DFT results

| Compound | Space group | Method | Result | experiment |
|---|---|---|---|---|
| Cr$_{11}$Rb$_{8}$Cs$_{2}$Te$_{16}$ (021) | Cm, #8 | r2SCAN | γ$_{surf}$ 0.20 J m⁻² | - |
| Cu$_{5}$K$_{3}$Se$_{5}$ | Cmcm, #63 | r²SCAN+rVV10 | smallest principal value of ħω_p 0.05 eV; ratio of the second-largest to the largest principal plasma energy 0.96; solar absorption efficiency of a flat surface 62 %; visible light transmittance of a film 10 nm thick 96 %; quasi-static Q$_{LSPR}$ (−ε$_{1}$/ε$_{2}$) at 633 nm 0.00; reflectivity R(λ = 633 nm) 11 % | - |
| CuK$_{3}$O$_{3}$ (101) | P4$_{2}$/mnm, #136 | r²SCAN+U | valence band maximum below the vacuum level 2.21 eV | - |
| Zr$_{2}$Hf$_{5}$N$_{2}$ (010) | C2/m, #12 | r2SCAN | γ$_{surf}$ 1.70 J m⁻² | - |
| TlPd$_{2}$Mg | Fm$\bar{3}$m, #225 | r2SCAN | formation energy -0.45 eV atom⁻¹ | - |
| magnesium polonide | F$\bar{4}$3m, #216 | r2SCAN | volume per atom 36.9 Å^3/atom | - |
| IrSr$_{3}$O$_{6}$ | P2$_{1}$/c, #14 | r2SCAN | modulus of rigidity (G) 48 GPa; Young's modulus of elasticity 126 GPa | - |
| Ru$_{4}$Sn$_{6}$ThTe$_{6}$ | R$\bar{3}$, #148 | PBEsol | mass per unit volume 8.67 g cm⁻³; formation energy with respect to competing phases 61 meV per atom | - |
| SnGa$_{3}$Mn$_{11}$Ta | Pm$\bar{3}$m, #221 | r2SCAN | incompressibility 98 GPa | - |
| germanium | - | r2SCAN | incompressibility 71 GPa | bulk modulus 74 GPa (ultrasonic transit times to 6 GPa) |
| SnCaNaBrCl$_{4}$ | Cm, #8 | the Bethe-Salpeter equation (on r²SCAN's bands) | E$_{b}$^BSE (lowest singlet exciton) 0.755 eV; energy offset ΔE of the lowest optically bright exciton from the lowest singlet state 0.000 meV; E(first non-dark singlet) − E(S$_{1}$) 0.000 meV; total oscillator strength of the lowest bright exciton 4.16 per nm³; f$_{osc}$ (first bright exciton, optimal polarization) 12.5 per nm³; energy of the lowest singlet exciton relative to the lowest triplet 250.6 meV | - |
| TaAl$_{2}$Dy$_{4}$LiO$_{12}$ | P$\bar{1}$, #2 | r²SCAN+rVV10 | volume per atom 10.8 Å^3/atom | - |
| W$_{2}$Ta$_{2}$Na$_{3}$KO$_{12}$ | R$\bar{3}$m, #166 | r2SCAN | modulus of rigidity (G) 109 GPa; Young's modulus of elasticity 268 GPa | - |
| ZnCuSe$_{2}$ | I$\bar{4}$2d, #122 | r2SCAN | incompressibility 69 GPa | - |
| GaRb$_{2}$CsOS$_{2}$ | P2$_{1}$/c, #14 | r2SCAN | ε$_{∞}$ (r2SCAN) 3.31 | - |
| Ba9La2Ti12O36 | P3m1 | r2SCAN | lowest eigenvalue of the piezoelectric strain tensor d$_{3jk}$ (field along polar axis 3) 6.5 pC/N; maximum thickness-shear mode (TSM) coupling k² 74.7 %; highest e$_{31}$,f of a substrate-clamped film 15.46 C/m2; highest thin-film figure of merit for energy harvesting (e31,f²/ε) 92.7 GPa | - |